Calculations on Ba2SbCl in R-3m with DFT (PBEsol) (remark: without LO-TO splitting) yield a highest optical phonon frequency at Γ of 122 cm^-1.
With rVV10, we obtain for FePdPt2 in P4/mmm, #123 a calculated band gap of 0.00 eV.
With HISS+SOC, we obtain for MgCu5 in P6/mmm, #191 a calculated band gap of 0.00 eV.
Calculations on Pt3Al in Pm-3m (+1.6% biaxial strain in the (110) plane, other dimensions held) with hybrid DFT (HSE06) (remark: without LO-TO splitting) yield a highest optical phonon frequency at Γ of 201 cm^-1.
With DFT (r2SCAN), we obtain for Ca2SnGeS4 in P2/m a volume per atom of 23.1 Å^3/atom.
With DFT (PBEsol), we obtain for Ti6HfAl in P-6m2, #187 (-0.5% biaxial strain parallel to (0001)) a DOS near EF (about ±0.2 eV) of 0.896 states/eV per atom, an energy difference ΔE with respect to the unstrained lattice of 0.497 meV per atom and a mean in-plane stress (negative in compression) of -1.072 GPa.
With DFT (PBEsol), we obtain for MgPd5Se in P4/mmm, #123 a volume per atom of 15.6 Å^3/atom.
With DFT (PBEsol), we obtain for CsCaCO3F in P-6m2 a lowest zone-center optical phonon frequency (negative if imaginary) of -105.8 cm^-1, a mean electronic dielectric constant ε∞ of 2.703, a polarization-averaged long-wavelength refractive index of 1.644 and a birefringence (ne − no) of -0.119.
With HSE06+D3(BJ), we obtain for Pd3TeSe5 in P3m1, #156 (cell parameters taken from Pt3TeSe5) a calculated band gap of 0.00 eV.
With DFT (r2SCAN), we obtain for Ca2O2Br3 in C2/m, #12 a heat of formation of -1.90 eV atom⁻¹.
With SevenNet-0 (machine-learned potential), we obtain for Pd3NaAg2O6 in P2/m a heat of formation of -0.51 eV atom⁻¹.
Calculations on L12 TiPd3 in Pm-3m with hybrid DFT (HSE06) yield a lowest zone-center optical phonon frequency (negative if imaginary) of 130.4 cm^-1.
Calculations on HfZr2S6 in P-31m with HSEsol (remark: doubtful: it includes the strain energy of another functional's geometry) yield an excess enthalpy over a mechanical mixture of P-3m1 HfS2 and P-3m1 ZrS2 of 0.556 meV per atom.
Calculations on La2AsN in P4/mmm, #123 with WC yield a DOS near EF (about ±0.2 eV) of 0.169 states/eV per atom and a mean carrier speed at the Fermi energy of 2.625 10⁵ m/s.
Calculations on FeMn3B2 in Fmm2, #42 (+2% biaxial strain parallel to (001)) with HSE12s yield a calculated band gap of 0.00 eV.
Calculations on TiS2 in P21/c, #14 with DFT (r2SCAN) yield a lattice parameter along the a axis of 5.905 Å, a lattice parameter b of 6.007 Å, a c-axis lattice parameter of 6.149 Å, a ρ of 3.457 g/cm3, a nearest-neighbor distance averaged over all atoms of 2.383 Å and a β (conventional cell) of 99.46 degrees. In experiments on TiS2 (hexagonal, P-3m1), the density is 3.22 g/cm³.
With DFT (r2SCAN), we obtain for NbFePtPd in I-4m2, #119 (cell parameters taken from VFePtPd) a nearest-neighbor distance averaged over all atoms of 2.694 Å and an average nearest-neighbor distance at the 12-coordinate Nb site of 2.710 Å.
With DFT (r2SCAN), we obtain for fluorite-type SrBr2 a calculated band gap of 4.84 eV.
Calculations on NbSi4C5 in I-4m2, #119 with TASK yield a DOS near EF (about ±0.2 eV) of 0.325 states/eV per atom.
With hybrid DFT (HSE06), we obtain for Cr3Ge in Pm-3m, #221 a volume per atom of 11.9 Å^3/atom.
With DFT (PBEsol), we obtain for NbAu2 in P6/mmm, #191 (at a pressure of 12 GPa) a volume per atom of 16.0 Å^3/atom. Experiment gives NbAu2 (P6/mmm) at ambient pressure a volume of 16.89 Å³/atom (diffraction).
Calculations on Sr6Ag3Al2Sn in C2 with DFT (r2SCAN) yield a ρ of 4.265 g/cm3, a nearest-neighbor distance averaged over all atoms of 2.997 Å, a lattice parameter along the a axis of 10.78 Å, a lattice parameter b of 11.71 Å, a c-axis lattice parameter of 6.731 Å and a β (conventional cell) of 110.5 degrees.
Calculations on BeZnSnPbSb4 in I-4, #82 with HISS (remark: doubtful) yield a calculated band gap of 0.29 eV.
With SevenNet-0 (machine-learned potential), we obtain for K3HF2 in Immm, #71 a G_Hill of 14.45 GPa, a Young's modulus (Voigt–Reuss–Hill average) of 36.75 GPa, a ν (Hill average) of 0.271, a polycrystalline longitudinal sound velocity of 4.711 km/s, a polycrystalline transverse sound velocity of 2.639 km/s and an elastic Debye temperature θD of 317.8 K.
Calculations on AsF3 in Cmcm, #63 with r2SCAN+D3(BJ) yield a calculated band gap of 4.28 eV.
Calculations on Zn6SeSTe4 in I222 (-2.4% biaxial strain in the (010) plane, other dimensions held) with hybrid DFT (HSE06) (remark: without LO-TO splitting) yield a highest optical phonon frequency at Γ of 290 cm^-1.
With DFT (r2SCAN), we obtain for Pt2AgGa in P4/mmm, #123 a heat of formation of -0.43 eV atom⁻¹.
Calculations on TiZrCrRu in P4mm, #99 with MACE-MPA-0 (machine-learned potential) yield a B0 of 143 GPa.
With hybrid DFT (HSE06), we obtain for V2CN in P-6m2, #187 a volume per atom of 9.9 Å^3/atom.
Calculations on Hf2Ti2CN3 in P-3m1, #164 with HSE03 yield a calculated band gap of 0.00 eV.
Calculations on Pb3ZnS2Se2 in R3m with DFT (r2SCAN) yield a hole effective mass mh* harmonically averaged over directions of 0.742 m_e.
With DFT-LDA, we obtain for SrY2O4 in Fd-3m, #227 a calculated band gap of 3.64 eV. In the lab, SrY2O4 (Pnma) shows a band gap of 6.1 eV (vacuum-ultraviolet reflectance).